Calculations on LiCrTe2 [#227] (transition: Curie) with r2SCAN fit to orders, Monte Carlo yield a Curie temperature from energy mapping of 134 K.
When YCrO4 (I41/amd) is measured, the Curie temperature is 9.2 K (by magnetic susceptibility). With r2SCAN+U fit to orders, Monte Carlo, we obtain for YCrO4 [#141] a Curie temperature from energy mapping of 42 K.